Task: estimate the GGA-PBEsol result for mercury aluminum telluride (HgAl<sub>2</sub>Te<sub>4</sub>) (I-4).
Answer: arithmetic mean of the Voigt and Reuss shear moduli 17.39 GPa, aggregate Young's modulus Y (VRH) 43.82 GPa, elastic constant C<sub>11</sub> 44.88 GPa, elastic constant C<sub>12</sub> 19.40 GPa and elastic constant C<sub>13</sub> 25.02 GPa

Task: estimate the PET-OMAD-S (machine-learned potential) result for rock-salt NbC (Fm-3m).
Answer: arithmetic mean of the Voigt and Reuss shear moduli 133.9 GPa, aggregate Young's modulus Y (VRH) 343.7 GPa, elastic constant C<sub>11</sub> 535.1 GPa, elastic constant C<sub>12</sub> 129.5 GPa, elastic constant C<sub>44</sub> 100.8 GPa and ω<sub>max</sub>(Γ) of the simulation cell 569.3 1/cm
Experimentally, NbC (Fm-3m) has a shear modulus of 198 GPa (room-temperature experiment of Brown et al. 1966), a Young's modulus of 580 GPa, a C11 of 620 GPa (rock salt, single crystal), a C12 of 200 GPa (rock salt, single crystal) and a C44 of 150 GPa (rock salt, single crystal).

Task: estimate the GGA-PBEsol result for strontium mercury oxide (SrHgO<sub>2</sub>) (R-3m).
Answer: arithmetic mean of the Voigt and Reuss shear moduli 15.19 GPa, aggregate Young's modulus Y (VRH) 42.14 GPa, elastic constant C<sub>11</sub> 77.89 GPa, elastic constant C<sub>12</sub> 34.14 GPa and elastic constant C<sub>13</sub> 50.74 GPa

Task: estimate the GGA-PBEsol result for Ag<sub>2</sub>BrCl (P4/mmm).
Answer: arithmetic mean of the Voigt and Reuss shear moduli 9.42 GPa, aggregate Young's modulus Y (VRH) 26.71 GPa, ω<sub>max</sub>(Γ) of the simulation cell 161.9 1/cm, ΔH<sub>mix</sub> relative to AgCl (Fm-3m) and AgBr (Fm-3m) 5.808 meV per atom, Poisson's ratio (Hill) 0.418 and v<sub>L</sub> (polycrystal) 3.247 km s⁻¹

Q: What does GGA-PBEsol give for HAlO2 (Pmn21) (-1.5% biaxial strain in the (001) plane)?
A: The arithmetic mean of the Voigt and Reuss shear moduli is 162.1 GPa, the aggregate Young's modulus Y (VRH) is 382.6 GPa, the E<sub>strain</sub> is 4.692 meV per atom, the average in-plane stress (tensile positive) is -7.158 GPa and the Poisson's ratio (Hill) is 0.180.
In experiments on unstrained HAlO2 (Pmn21), the shear modulus is 145.2 GPa (single crystal, Brillouin scattering).

Q: What does GGA-PBEsol give for NaCl-type lithium hydride?
A: The arithmetic mean of the Voigt and Reuss shear moduli is 45.66 GPa, the aggregate Young's modulus Y (VRH) is 97.53 GPa, the elastic constant C<sub>11</sub> is 92.23 GPa, the elastic constant C<sub>12</sub> is 10.31 GPa and the elastic constant C<sub>44</sub> is 49.10 GPa.
As measured, it has a shear modulus of 36 GPa (isotropic average of measured elastic constants), a Young's modulus of 77.6 GPa (powder, ultrasonic pulse-echo), a C11 of 63.6 GPa (single crystal, ultrasonic sound velocity), a C12 of 14.9 GPa (298 K, adiabatic, 7Li isotope) and a C44 of 46.37 GPa (B1, single crystal, 298 K).

Q: What does GGA-PBEsol give for zincite (zinc oxide) (+3.6% biaxial strain in the (0001) plane)?
A: The arithmetic mean of the Voigt and Reuss shear moduli is 40.45 GPa, the aggregate Young's modulus Y (VRH) is 109.3 GPa, the elastic constant C<sub>11</sub> is 191.2 GPa, the elastic constant C<sub>12</sub> is 105.7 GPa and the elastic constant C<sub>13</sub> is 95.52 GPa.
In the lab, unstrained ZnO (P63mc) shows a shear modulus of 44.2 GPa and a C13 of 104.6 GPa (single crystal). In the lab, unstrained ZnO (hexagonal, P63mc) shows a C11 of 207 GPa (single crystal, 293 K, ultrasonic). In the lab, unstrained ZnO (wurtzite, P63mc) shows a Young's modulus of 124 GPa. In the lab, unstrained ZnO (zincite, P63mc) shows a C12 of 121.1 GPa (single crystal, 298 K).

Task: estimate the GGA-PBEsol result for indium scandium nitride (InScN<sub>2</sub>) (P3m1).
Answer: arithmetic mean of the Voigt and Reuss shear moduli 46.82 GPa, aggregate Young's modulus Y (VRH) 126.3 GPa, elastic constant C<sub>11</sub> 224.4 GPa, elastic constant C<sub>12</sub> 124.1 GPa and elastic constant C<sub>13</sub> 106.7 GPa

Q: What does GGA-PBEsol give for MgAgAs-type TiPtGe (at 3 GPa)?
A: The arithmetic mean of the Voigt and Reuss shear moduli is 65.83 GPa, the aggregate Young's modulus Y (VRH) is 176.2 GPa, the elastic constant C<sub>11</sub> is 239.3 GPa, the elastic constant C<sub>12</sub> is 153.1 GPa and the elastic constant C<sub>44</sub> is 87.45 GPa.

Q: What does PET-OMAD-S (machine-learned potential) give for 3C-SiC (F-43m) (at 8 GPa)?
A: The arithmetic mean of the Voigt and Reuss shear moduli is 178.7 GPa, the aggregate Young's modulus Y (VRH) is 430.9 GPa, the elastic constant C<sub>11</sub> is 401.4 GPa, the elastic constant C<sub>12</sub> is 165.1 GPa, the elastic constant C<sub>44</sub> is 235.9 GPa and the Poisson's ratio (Hill) is 0.205.
Experimentally, SiC (3C, F-43m) at ambient pressure has a Young's modulus of 440 GPa. Experimentally, SiC (cubic, F-43m) at ambient pressure has a C11 of 390 GPa and a C44 of 256 GPa. Experimentally, SiC (zinc blende (3C, beta), F-43m) at ambient pressure has a shear modulus of 192 GPa (quoted earlier experiment). Experimentally, SiC (β, F-43m) at ambient pressure has a C12 of 142 GPa (single crystal, 298 K). Experimentally, SiC (β, cubic, F-43m) at ambient pressure has a Poisson's ratio of 0.16 (polycrystal, chemical vapor deposited).

Task: estimate the MACE-MPA-0 (machine-learned potential) result for B2 MgLa (Pm-3m).
Answer: arithmetic mean of the Voigt and Reuss shear moduli 22.78 GPa, aggregate Young's modulus Y (VRH) 57.06 GPa, elastic constant C<sub>11</sub> 54.11 GPa, elastic constant C<sub>12</sub> 30.49 GPa, elastic constant C<sub>44</sub> 35.31 GPa and Poisson's ratio (Hill) 0.252

Q: What does GGA-PBE give for lanthanum iodide (P6<sub>3</sub>/m)?
A: The arithmetic mean of the Voigt and Reuss shear moduli is 7.14 GPa, the aggregate Young's modulus Y (VRH) is 18.29 GPa, the elastic constant C<sub>11</sub> is 16.68 GPa, the elastic constant C<sub>12</sub> is 8.58 GPa and the elastic constant C<sub>13</sub> is 19.68 GPa.

Q: What does PBE+D3 give for In<sub>2</sub>PSb (P-4m2)?
A: The arithmetic mean of the Voigt and Reuss shear moduli is 23.69 GPa, the aggregate Young's modulus Y (VRH) is 61.18 GPa, the elastic constant C<sub>11</sub> is 85.99 GPa, the elastic constant C<sub>12</sub> is 22.69 GPa, the elastic constant C<sub>13</sub> is 38.01 GPa and the elastic constant C<sub>33</sub> is 70.18 GPa.

Q: What does DFT-LDA give for indium aluminum nitride (InAlN<sub>2</sub>) (R-3m)?
A: The arithmetic mean of the Voigt and Reuss shear moduli is 142.9 GPa, the aggregate Young's modulus Y (VRH) is 354.5 GPa, the elastic constant C<sub>11</sub> is 434.2 GPa, the elastic constant C<sub>12</sub> is 140.5 GPa and the elastic constant C<sub>13</sub> is 100.7 GPa.

Q: What does GGA-PBEsol give for palladium (Fm-3m)?
A: The arithmetic mean of the Voigt and Reuss shear moduli is 51.29 GPa, the aggregate Young's modulus Y (VRH) is 142.0 GPa, the elastic constant C<sub>11</sub> is 243.3 GPa, the elastic constant C<sub>12</sub> is 186.1 GPa, the elastic constant C<sub>44</sub> is 75.82 GPa and the ω<sub>max</sub>(Γ) of the simulation cell is 226.6 1/cm.
Measurements on it find a shear modulus of 46.15 GPa (cubic, 298 K), a Young's modulus of 117 GPa (fcc), a C11 of 224 GPa (single crystal, 298 K), a C12 of 176 GPa (single crystal, 300 K) and a C44 of 71.7 GPa (at room temperature, on a single crystal).

Q: What does PET-OMAD-S (machine-learned potential) give for hafnium niobium nitride (HfNbN<sub>2</sub>) (P-6m2)?
A: The arithmetic mean of the Voigt and Reuss shear moduli is 137.9 GPa, the aggregate Young's modulus Y (VRH) is 352.6 GPa, the elastic constant C<sub>11</sub> is 459.6 GPa, the elastic constant C<sub>12</sub> is 167.4 GPa, the elastic constant C<sub>13</sub> is 167.3 GPa and the elastic constant C<sub>33</sub> is 458.9 GPa.

Task: estimate the GGA-PBEsol result for InAlSb2 (P-4m2).
Answer: arithmetic mean of the Voigt and Reuss shear moduli 24.49 GPa, aggregate Young's modulus Y (VRH) 62.85 GPa, elastic constant C<sub>11</sub> 86.08 GPa, elastic constant C<sub>12</sub> 22.30 GPa and elastic constant C<sub>13</sub> 37.02 GPa

Q: What does GGA-PBEsol give for RhGa (P213)?
A: The arithmetic mean of the Voigt and Reuss shear moduli is 74.91 GPa, the aggregate Young's modulus Y (VRH) is 199.3 GPa, the elastic constant C<sub>11</sub> is 295.0 GPa, the elastic constant C<sub>12</sub> is 146.3 GPa, the elastic constant C<sub>44</sub> is 75.30 GPa and the Poisson's ratio (Hill) is 0.330.

Q: What does GGA-PBEsol give for RbO<sub>3</sub>Br (R3m)?
A: The arithmetic mean of the Voigt and Reuss shear moduli is 13.32 GPa, the aggregate Young's modulus Y (VRH) is 32.64 GPa, the elastic constant C<sub>11</sub> is 44.20 GPa, the elastic constant C<sub>12</sub> is 12.95 GPa, the elastic constant C<sub>13</sub> is 11.83 GPa and the elastic constant C<sub>33</sub> is 24.23 GPa.

Q: What does PET-OMAD-S (machine-learned potential) give for tetragonal dichromium boride?
A: The arithmetic mean of the Voigt and Reuss shear moduli is 171.1 GPa, the aggregate Young's modulus Y (VRH) is 422.8 GPa, the elastic constant C<sub>11</sub> is 477.2 GPa, the elastic constant C<sub>12</sub> is 140.4 GPa, the elastic constant C<sub>13</sub> is 183.0 GPa and the elastic constant C<sub>33</sub> is 432.6 GPa.

Task: estimate the GGA-PBEsol result for cubic BaF2 (Fm-3m).
Answer: arithmetic mean of the Voigt and Reuss shear moduli 25.95 GPa, aggregate Young's modulus Y (VRH) 68.41 GPa, elastic constant C<sub>11</sub> 96.71 GPa, elastic constant C<sub>12</sub> 45.53 GPa, elastic constant C<sub>44</sub> 26.20 GPa and Poisson's ratio (Hill) 0.318
When it is measured, the shear modulus is 25 GPa (cubic, 293 K, polycrystal average from single-crystal data), the Young's modulus is 65.3 GPa (single crystal, in the (111) plane, from single-crystal elastic compliances), the C11 is 89.1 GPa (300 K), the C12 is 41 GPa (293 K), the C44 is 25.68 GPa (single crystal, 298 K) and the Poisson's ratio is 0.309 (298 K, adiabatic, Hill average of single-crystal elastic constants, ultrasonic).

Task: estimate the PET-OMAD-S (machine-learned potential) result for gallium aluminum nitride (Ga<sub>2</sub>AlN<sub>3</sub>) (P3m1).
Answer: arithmetic mean of the Voigt and Reuss shear moduli 104.0 GPa, aggregate Young's modulus Y (VRH) 262.8 GPa, elastic constant C<sub>11</sub> 354.2 GPa, elastic constant C<sub>12</sub> 116.6 GPa, elastic constant C<sub>13</sub> 86.69 GPa and elastic constant C<sub>33</sub> 380.9 GPa

Task: estimate the GGA-PBEsol result for rutile GeO2 (P42/mnm) (-2.4% biaxial strain in the (001) plane).
Answer: arithmetic mean of the Voigt and Reuss shear moduli 138.8 GPa, aggregate Young's modulus Y (VRH) 356.4 GPa, elastic constant C<sub>11</sub> 350.9 GPa, elastic constant C<sub>12</sub> 241.0 GPa and elastic constant C<sub>13</sub> 197.6 GPa
In the lab, unstrained GeO2 (P42/mnm) shows a C12 of 188.2 GPa (single crystal, ultrasonics). In the lab, unstrained GeO2 (rutile structure, P42/mnm) shows a shear modulus of 150.8 GPa (298 K, isotropic average), a C11 of 337.2 GPa (298 K) and a C13 of 187.4 GPa (298 K). In the lab, unstrained GeO2 (tetragonal, P42/mnm) shows a Young's modulus of 378 GPa.

Task: estimate the PET-OMAD-S (machine-learned potential) result for intermetallic CaAg<sub>3</sub> (Pm-3m).
Answer: arithmetic mean of the Voigt and Reuss shear moduli 7.94 GPa, aggregate Young's modulus Y (VRH) 22.90 GPa, ω<sub>max</sub>(Γ) of the simulation cell 205.1 1/cm, ΔE<sub>mix</sub> vs. Fm-3m Ca and Fm-3m Ag -117.5 meV per atom, Poisson's ratio (Hill) 0.442 and v<sub>L</sub> (polycrystal) 3.141 km s⁻¹

Task: estimate the PET-OMAD-S (machine-learned potential) result for L12 ZrIr3 (Pm-3m).
Answer: arithmetic mean of the Voigt and Reuss shear moduli 150.2 GPa, aggregate Young's modulus Y (VRH) 378.4 GPa, elastic constant C<sub>11</sub> 404.1 GPa, elastic constant C<sub>12</sub> 191.8 GPa, elastic constant C<sub>44</sub> 189.4 GPa and Poisson's ratio (Hill) 0.260

Q: What does GGA-PBEsol give for potassium indium sulfide (KInS<sub>2</sub>) (R-3m)?
A: The arithmetic mean of the Voigt and Reuss shear moduli is 25.78 GPa, the aggregate Young's modulus Y (VRH) is 65.70 GPa, the elastic constant C<sub>11</sub> is 88.01 GPa, the elastic constant C<sub>12</sub> is 36.69 GPa and the elastic constant C<sub>13</sub> is 27.32 GPa.

Q: What does SCAN give for rock-salt cesium fluoride?
A: The arithmetic mean of the Voigt and Reuss shear moduli is 11.42 GPa, the aggregate Young's modulus Y (VRH) is 30.13 GPa, the elastic constant C<sub>11</sub> is 56.17 GPa, the elastic constant C<sub>12</sub> is 13.55 GPa and the elastic constant C<sub>44</sub> is 7.32 GPa.
Experimentally, it has a shear modulus of 9.61 GPa (NaCl structure, polycrystal, 298 K, Voigt-Reuss-Hill average of single-crystal constants, from single-crystal elastic constants), a Young's modulus of 25.41 GPa (NaCl structure, polycrystal, 298 K, Voigt-Reuss-Hill average of single-crystal constants, from single-crystal elastic constants), a C11 of 44.06 GPa (NaCl structure, single crystal, 298 K, adiabatic, ultrasonic), a C12 of 12.45 GPa (300 K) and a C44 of 7.03 GPa (NaCl structure, single crystal, 298 K, adiabatic, ultrasonic).

Q: What does PET-OMAD-S (machine-learned potential) give for zirconium oxysulfide (P2<sub>1</sub>3)?
A: The arithmetic mean of the Voigt and Reuss shear moduli is 51.64 GPa, the aggregate Young's modulus Y (VRH) is 137.6 GPa, the elastic constant C<sub>11</sub> is 198.9 GPa, the elastic constant C<sub>12</sub> is 105.1 GPa, the elastic constant C<sub>44</sub> is 55.09 GPa and the Poisson's ratio (Hill) is 0.332.

Q: What does MACE-MPA-0 (machine-learned potential) give for SrCd (Pm-3m)?
A: The arithmetic mean of the Voigt and Reuss shear moduli is 16.06 GPa, the aggregate Young's modulus Y (VRH) is 39.30 GPa, the elastic constant C<sub>11</sub> is 39.20 GPa, the elastic constant C<sub>12</sub> is 15.98 GPa, the elastic constant C<sub>44</sub> is 19.96 GPa and the Poisson's ratio (Hill) is 0.224.

Task: estimate the PET-OMAD-S (machine-learned potential) result for CaF2-type cobalt disilicide.
Answer: arithmetic mean of the Voigt and Reuss shear moduli 83.92 GPa, aggregate Young's modulus Y (VRH) 220.1 GPa, elastic constant C<sub>11</sub> 278.6 GPa, elastic constant C<sub>12</sub> 152.8 GPa, elastic constant C<sub>44</sub> 101.8 GPa and Poisson's ratio (Hill) 0.312
As measured, it has a Young's modulus of 160 GPa, a C11 of 225 GPa (single crystal, 298 K, ultrasonic), a C12 of 138 GPa (single crystal, 298 K, ultrasonic) and a C44 of 84 GPa (single crystal, 298 K, ultrasonic).

Task: estimate the GGA-PBEsol result for 2H-silver aluminate.
Answer: arithmetic mean of the Voigt and Reuss shear moduli 64.18 GPa, aggregate Young's modulus Y (VRH) 171.2 GPa, elastic constant C<sub>11</sub> 303.2 GPa, elastic constant C<sub>12</sub> 86.02 GPa and elastic constant C<sub>13</sub> 73.59 GPa

Task: estimate the GGA-PBE result for cubic magnesium germanide.
Answer: arithmetic mean of the Voigt and Reuss shear moduli 42.90 GPa, aggregate Young's modulus Y (VRH) 100.2 GPa, elastic constant C<sub>11</sub> 108.6 GPa, elastic constant C<sub>12</sub> 21.13 GPa and elastic constant C<sub>44</sub> 42.37 GPa
Experimentally, Mg2Ge (Fm-3m) has a shear modulus of 46.8 GPa (Voigt average from measured stiffnesses), a C11 of 118 GPa (single crystal, 298 K, adiabatic), a C12 of 23 GPa and a C44 of 46.5 GPa.